First-principles data

compound; symmetry; observed; theory; result
Cs2KGdI6; Fm-3m; -; r²SCAN+rVV10; "electrons per atom (filled shells, Cs 5p) 6.0; band centre from the valence band top (filled shells, Cs 5p) -7.62 eV; electrons per atom (filled shells, K 3p) 6.0; band centre from the valence band top (filled shells, K 3p) -12.55 eV; electrons per atom (filled shells, Gd 5d) 1.8; electrons per atom (filled shells, Gd 4f) 7.1"
Nb12RhPt3; Pmmm; -; DFT-r2SCAN; "elastic constant (C44) 67.5 GPa; elastic constant (C55) 68.0 GPa; elastic constant (C66) 67.9 GPa"
Ce2Ir3Cu; R-3m; -; DFT-r2SCAN; "interband ε2 (3 eV) 19; interband ε2 (5 eV) 9.2"
Rb2MgU2S6; C2/m; -; r²SCAN+rVV10; "plasma frequency 0.64 eV; rms Fermi velocity 1.54 ×10⁵ m/s; resistivity times mean free path 196 ×10⁻¹⁶ Ω m²; lowest plasma frequency 0.06 eV; highest plasma frequency 1.09 eV; resistivity times mean free path along best axis 68.2 ×10⁻¹⁶ Ω m²"
WOBr4; I4; -; DFT-HSE06; calculated band gap 1.81 eV
Ag2MgSbS4; I-4; -; r²SCAN+rVV10; net moment 0.11 μB/atom
La5CoSb2; Pbam; -; r²SCAN+rVV10; "field gradient Vzz (Co) 14.7 ×10²¹ V/m²; field gradient's asymmetry (Co) 0.23; quadrupole coupling size (Co) 150 MHz; highest NQR line (Co) 31.9 MHz; field gradient Vzz (Sb) 3.48 ×10²¹ V/m²; field gradient's asymmetry (Sb) 0.73"
C18H12N6; P-1; -; r²SCAN+rVV10; "mean Bader basin volume (C) 9.6 Å³; mean Bader basin volume (H) 6.0 Å³; mean Bader basin volume (N) 15.6 Å³"
MnPd2F8; C2/c; -; r²SCAN+U; mean electron mass 3.10 m_e
C18H32N8O2; P-1; -; r²SCAN+rVV10; "shear modulus 6.2 GPa; Young's modulus 16.3 GPa; Poisson ratio 0.31; density 1.31 g/cm³; hydrostatic bulk modulus 13.4 GPa; universal anisotropy index 3.6"
Ga2TeS2; Cc; -; r²SCAN+rVV10; "electron density of states mass 0.59 m_e; effective density of conduction states at 300 K 1.1e+19 per cm³; distance to the next conduction band 0.00 eV; hole mass 0.95 m_e; hole density of states mass 1.5 m_e; effective density of valence states at 300 K 4.5e+19 per cm³"
Y7Ni2S2; Imm2; -; DFT-r2SCAN; net moment 0.13 μB/atom
NiPd2Pt; P4/mmm; -; DFT-r2SCAN; "plasma frequency 6.55 eV; rms Fermi velocity 4.08 ×10⁵ m/s; resistivity times mean free path 5.95 ×10⁻¹⁶ Ω m²; lowest plasma frequency 6.39 eV; highest plasma frequency 6.87 eV; resistivity times mean free path along best axis 5.46 ×10⁻¹⁶ Ω m²"
ZnGe14Si17; Pm; -; DFT-r2SCAN; "mean Bader basin volume (Zn) 18.4 Å³; mean Bader basin volume (Ge) 23.0 Å³; mean Bader basin volume (Si) 20.1 Å³"
LiV3Co4Sb4; I-42m; -; r²SCAN + spin-orbit coupling; "valence spin splitting 5 meV; valence spin splitting coefficient α 0.09 eV Å; conduction spin splitting 0.00 meV"
Li4AgGaAl2; P-4m2; -; DFT-r2SCAN; "reflectance (450 nm) 49 %; reflectance (550 nm) 38 %; reflectance (633 nm) 38 %; reflectance (650 nm) 39 %"
VCr3Al; Cm; -; DFT-r2SCAN; "plasma frequency 2.67 eV; rms Fermi velocity 2.38 ×10⁵ m/s; resistivity times mean free path 18.2 ×10⁻¹⁶ Ω m²; lowest plasma frequency 1.55 eV; highest plasma frequency 3.95 eV; resistivity times mean free path along best axis 9.19 ×10⁻¹⁶ Ω m²"
CmCoH4; Cmcm; -; DFT-HSE06; "calculated least direct gap 1.58 eV; calculated band gap with spin-orbit coupling 1.30 eV"
Zn2RuCl8; P-1; -; r²SCAN+rVV10; "energy above hull 23 meV/atom; cohesive energy 2.98 eV/atom; density 3.43 g/cm³"
La3Ag3In8; Immm; -; DFT-r2SCAN; "interband ε2 (3 eV) 16; interband ε2 (5 eV) 5.7"
CoTaWO6; P4_2nm; -; r²SCAN+U; mean electron mass 3.70 m_e
MnSb2N4H8S4; C2/c; volume = 13.35 Å³/atom (293 K, diffraction); r²SCAN+rVV10; volume 13.1 Å³/atom
Bi2TaO5F; Pca21; -; r²SCAN + spin-orbit coupling; "valence spin splitting 1 meV; conduction spin splitting 9 meV; conduction spin splitting coefficient α 0.15 eV Å"
BaMnO2; Pnma; -; r²SCAN+U; "electron mass (along b) 0.72 m_e; electron mass (along a) 0.73 m_e; electron mass (along c) 0.79 m_e"